We ran B3LYP on Ti₂GeC MAX phase (P6₃/mmc) and found that its C33 is 285 GPa, its C44 is 110 GPa and its C66 is 94.0 GPa. When delafossite copper indium oxide is calculated with BLYP, the ΔEf is -1.20 eV atom⁻¹. When monoclinic Na₂CdGe₂Se₆ (Cc) is calculated with r²SCAN0, the ΔEf is -0.78 eV atom⁻¹. We ran RPBE on tetragonal barium tungsten oxide (remark: of the electrons alone, at long wavelengths) and found that its n is 1.79 and its birefringence magnitude is 0.00636. In the lab, BaWO4 (I41/a) shows a refractive index of 1.84 (tetragonal, at 1064 nm). When tetragonal Pb₂MnO₄ (P-42₁c) is calculated with LAK, the spin moment at the Mn site is 2.56 Bohr magnetons. When bcc elemental chromium is calculated with AM05, the P-wave velocity is 7.74 km s⁻¹, the transverse sound velocity is 4.20 km s⁻¹ and the Debye temperature θD is 620 K. In the lab, it shows a longitudinal speed of sound of 6.608 km/s (polycrystal, 293 K), a transverse speed of sound of 4005 m/s (293 K) and a Debye temperature of 630 K (low-temperature value). We ran r²SCAN on rhombohedral Bi2Te3 (R-3m) and found that its P-wave velocity is 2.14 km s⁻¹, its transverse sound velocity is 1.26 km s⁻¹ and its Debye temperature θD is 115 K. Measurements on it find a longitudinal speed of sound of 2600 m/s (bulk reference value), a transverse speed of sound of 1.55 km/s (polycrystal, 300 K, resonant ultrasound) and a Debye temperature of 155 K (calorimetric, low-temperature limit). When tetragonal dodecacalcium hepta-aluminate (I-4) is calculated with r²SCAN0, the ΔEf is -3.34 eV atom⁻¹. As measured, Ca12Al14O33 (I-43d) has a formation enthalpy of -19374 kJ/mol (298 K). When B19 TiPt (Pmma) is calculated with PBE0, the average volume per atom is 15.4 Å³/atom. In the lab, TiPt (Pm-3m) shows a volume of 16.26 Å³/atom (diffraction). When cubic potassium fluoride (Fm-3m) is calculated with revTPSS, the P-wave velocity is 4.54 km s⁻¹, the transverse sound velocity is 2.60 km s⁻¹ and the Debye temperature θD is 317 K. Measurements on it find a longitudinal speed of sound of 4.63 km/s (NaCl structure, polycrystal, derived from elastic constants and density, VRH average), a transverse speed of sound of 2.587 km/s (298 K) and a Debye temperature of 336 K (cubic). When CrOCl (Pmmn) is calculated with r²SCAN, the spin moment at the Cr site is 2.44 Bohr magnetons. We ran LAK on D022 VPt₃ and found that its average volume per atom is 15.3 Å³/atom. In the lab, VPt3 (I4/mmm) shows a volume of 14.58 Å³/atom (diffraction).